Computed values

Calculations on V3Na2S6Te (P-62m, #189) (shear strain of +2.25% between the [0001] and [1-100] directions) with DFT-PBEsol yield a density of states within about 0.4 eV of the Fermi level of 0.403 states/eV per atom, an energy relative to the unstrained cell of 0.209 meV/atom and a shear stress of 0.165 GPa.
With DFT-PBEsol, we obtain for CaF2-type Ga2Pt a density of states within about 0.2 eV of the Fermi level of 0.378 states/eV per atom, a mean Fermi velocity of 10.62 10⁵ m/s and a melting point of 1082 K.
Calculations on VTa3O10 (Amm2, #38) (ε_biax = -0.8% in the (001) plane) with DFT-r2SCAN (remark: doubtful) yield a mean electron effective mass of 1.60 electron masses.
Calculations on wurtzite CdS (P63mc, #186) with PBEsol+D3(BJ) yield a theoretical smallest direct gap of 0.974 eV. Experimentally, it has a band gap of 2.5 eV (298 K).
With PET-OMAD-S (machine-learned potential), we obtain for Zn2SSe (Cm, #8) a volume of 20.8 Å³ per atom.
With PBE+D3(BJ), we obtain for ZnCdS2 (Pm, #6) (ε_biax = +1.5% in the (001) plane) a hole mass (harmonic mean over directions) of 0.365 m_e.
With PBEsol+D3(BJ), we obtain for MgZnO2 (Pmc21) an energy relative to the Cm order of -1.684 meV/atom.
With PET-OMAD-S (machine-learned potential), we obtain for CdZn4SSe4 (R3m) (+1.5% uniaxial strain along [0001]) a volume of 22.9 Å³ per atom.
Calculations on SnSi3 (R-3m, #166) with MACE-MPA-0 (machine-learned potential) yield an elastic constant C44 of 28.80 GPa, a Poisson's ratio (Hill average) of 0.312, a Vickers hardness (empirical estimate) of 4.625 GPa, a longitudinal speed of sound in a polycrystal of 5.631 km/s, a transverse speed of sound in a polycrystal of 2.943 km/s and an elastic Debye temperature of 340.6 K.
With DFT-r2SCAN, we obtain for In2GeSiO7 (Cm, #8) (ε_biax = -1.5% in the (001) plane) an energy relative to the unstrained cell of 3.279 meV/atom and a mean in-plane stress, positive in tension of -2.536 GPa.
With DFT-PBE, we obtain for Ni5Lu (P6/mmm, #191) (shear strain of +3.38% between the [0001] and [11-20] directions) a mean distance to the nearest neighbour of 2.462 Å, a shortest distance from Ni to its first shell of neighbours of 2.389 Å and a longest distance from Ni to its first shell of neighbours of 2.456 Å.
With HSE06@PBE, we obtain for a nanosheet of ZrHf4S10 a theoretical band gap of 2.03 eV.
With DFT-PBE, we obtain for GeSi2O6 (C2, #5) (under uniaxial strain of +1.5% in the [010] direction) a longest distance from O to its first shell of neighbours of 1.755 Å and a mean transverse strain of -0.202 %.
Calculations on Sn3SeO6 (P-1, #2) with rev-vdW-DF2 (remark: doubtful) yield a hole mass (harmonic mean over directions) of 2.454 m_e.
Calculations on NaRbGeAs2 (Ima2, #46) (same cell size and shape as KNaGeAs2) with DFT-PBE yield a theoretical smallest direct gap of 0.818 eV.
With WC, we obtain for SnMn2NiO6 (R3, #146) a net magnetic moment of 0.60 μB per atom.
Calculations on EuCu2GeSe4 (P3121) with PBE+U yield a lattice constant a of 6.511 Å and a lattice constant c of 16.17 Å.
With DFT-PBE, we obtain for PdSrBaO3 (Imm2, #44) (remark: doubtful: it includes the strain energy of another functional's geometry) a formation energy of -1.97 eV per atom.
Calculations on CaIn2Al2 (Imm2) with DFT-PBE yield a volume of 24.9 Å³ per atom.
Calculations on Pb5Ge7 (P3, #143) with DFT (LDA) yield an elastic constant C33 of 104.2 GPa and an elastic constant C44 of 23.72 GPa.
With DFT-PBEsol, we obtain for Ag2ScBaSb4 (P4mm, #99) a theoretical band gap of 0.00 eV.
With DFT-PBEsol, we obtain for ZnMgTl2H6 (Fm-3m, #225) (ε_biax = +1.6% in the (110) plane) a density of 6.865 g/cm³, a mean distance to the nearest neighbour of 2.058 Å, a shortest distance from Tl to its first shell of neighbours of 2.741 Å, a longest distance from Tl to its first shell of neighbours of 2.809 Å and a strain normal to the (110) plane of -0.852 %.
Calculations on PtZrS2Se2 (P-3m1, #164) with LAK yield a theoretical smallest direct gap of 1.203 eV.
With Stillinger-Weber (force field), we obtain for Cd3TeS2 (Cmc21, #36) (under uniaxial strain of +3.6% in the [100] direction) an energy relative to the unstrained cell of 8.791 meV/atom and a uniaxial stress, positive in tension of 2.804 GPa.
With DFT-PBEsol, we obtain for AlYO3 (Pnma, #62) a volume of 10.2 Å³ per atom. Experimentally, AlYO3 (P63/mmc) has a volume of 12.34 Å³/atom (diffraction).
With DFT (LDA), we obtain for gamma-P3N5 (Imm2) (-2.4% biaxial strain in the (001) plane) (remark: without LO-TO splitting) a highest zone-center phonon frequency of 1193 cm⁻¹.
Calculations on trigonal Te (at p = 4.5 GPa) with PBE+rVV10L (remark: without LO-TO splitting) yield a highest zone-center phonon frequency of 129 cm⁻¹. In experiments on Te (P3221) at ambient pressure, the highest zone-centre phonon is 142 cm⁻¹ (Raman).
Calculations on NiSi2 (Fm-3m) with DFT-PBE yield a lattice constant a of 5.445 Å, a density of 4.727 g/cm³ and a mean distance to the nearest neighbour of 2.358 Å. Experimentally, it has a = 5.406 Å (cubic) and a density of 4.93 g/cm³.
Calculations on LiCo6B4 (P-6m2) with DFT-PBEsol (remark: doubtful) yield a volume of 8.4 Å³ per atom.
Calculations on PbSb (P-6m2, #187) with TPSS yield a density of states within about 0.2 eV of the Fermi level of 0.559 states/eV per atom and a mean Fermi velocity of 10.97 10⁵ m/s.
With PET-OMat-S (machine-learned potential), we obtain for AlFeBi2O6 (P4/mmm, #123) a volume of 11.1 Å³ per atom.
Calculations on CdSnGe2As4 (Cm, #8) with PET-OMat-S (machine-learned potential) yield a volume of 26.7 Å³ per atom.